Simulation summary

## ordered CuMnP₀.₂₅As₀.₇₅ (Amm2, #38), biaxially strained by +1% in the (001) plane
MACE-MPA-0 (machine-learned potential) results
remark: not the ground state
volume: 14.2 Å^3/atom

## ordered Ta₀.₅Nb₀.₅Sb (Cm, #8)
PET-OMat-S (machine-learned potential) results
volume: 21.6 Å^3/atom

## Re₂MoO₉ (P4/mmm, #123), biaxially strained by +3% in the (110) plane
DFT-LDA results
volume: 13.7 Å^3/atom

## IrPt₂NiSi₄ (Pm, #6), biaxially strained by -1.5% in the (100) plane
DFT-LDA results
volume: 13.5 Å^3/atom

## GaBAsSb (R3m, #160)
DFT (PBE) results
volume: 20.9 Å^3/atom

## ScLiSTe (Pmm2, #25)
DFT (PBEsol) results
volume: 21.7 Å^3/atom

## SrCaTi2O6 (I-42m), -1.5% biaxial strain in the (001) plane
DFT (PBEsol) results
volume: 11.2 Å^3/atom

## HfZrO4 (P21/m)
CHGNet 0.3.0+D3(BJ) (machine-learned potential) results
volume: 11.3 Å^3/atom

## ideal β-cristobalite SiO₂, under uniaxial strain of +2.4% in the [111] direction
non-SCC DFTB (tight binding) results
volume: 16.4 Å^3/atom
experiment: unstrained SiO2 (Fd-3m): volume 15.04 Å³/atom (diffraction)

## sinoite (Si₂N₂O), biaxially strained by +2.4% in the (001) plane
DFT (PBEsol) results
volume: 12.5 Å^3/atom
experiment: unstrained Si2N2O (Cmc21): volume 11.82 Å³/atom (diffraction)

## Ba₂TiO₄ (I4/mmm, #139)
PET-OMat-S (machine-learned potential) results
volume: 15.8 Å^3/atom
experiment: Ba2TiO4 (P21/c): volume 17.61 Å³/atom (diffraction)

## Hf₂Rh (I4/mcm, #140)
PET-MAD-S 1.6 (machine-learned potential) results
volume: 19.2 Å^3/atom

## ZrTa4W3C8 (R3m), -1.6% biaxial strain in the (0001) plane
PET-MAD-S 1.6 (machine-learned potential) results
volume: 10.9 Å^3/atom

## ordered W₀.₆₂₅Mo₀.₃₇₅ (R32, #155)
EAM (force field) results
volume: 16.6 Å^3/atom

## Hf3ZrO8 (P-4m2)
DFT-LDA results
volume: 10.7 Å^3/atom

## LiFe₂ZnAs₂ (P4mm, #99), under uniaxial strain of -1% in the [001] direction
DFT (PBE) results
volume: 14.3 Å^3/atom

## RuCoSi₄ (R-3m, #166)
DFT (PBEsol) results
volume: 13.6 Å^3/atom

## MoReS₂Se₂ (P-6m2, #187), under uniaxial strain of +1% in the [1-100] direction
PBE+D3(BJ) results
volume: 18.1 Å^3/atom

## anti-Ruddlesden-Popper Ca₄Sb₂O (I4/mmm, #139)
DFT (PBE) results
volume: 26.0 Å^3/atom
experiment: volume 25.53 Å³/atom (diffraction)

## TiO₂ (Fd-3m, #227), biaxially strained by -2.4% in the (001) plane
DFT (PBEsol) results
volume: 23.9 Å^3/atom
experiment: unstrained TiO2 (P42/mnm): volume 10.40 Å³/atom (diffraction)

## BiGaSe₂Te (R3m, #160)
PBE+D3(BJ) results
volume: 26.6 Å^3/atom

## In2GeSnO7 (Cm)
DFT (PBEsol) results
volume: 13.7 Å^3/atom

## InTe (R3m)
PBE+D3(BJ) results
volume: 35.2 Å^3/atom
experiment: InTe (Fm-3m): volume 29.22 Å³/atom (diffraction)

## rock-salt SnTe (Fm-3m, #225), at a pressure of 6 GPa
PW91 results
volume: 29.9 Å^3/atom
experiment: SnTe (Fm-3m) at ambient pressure: volume 31.55 Å³/atom (diffraction)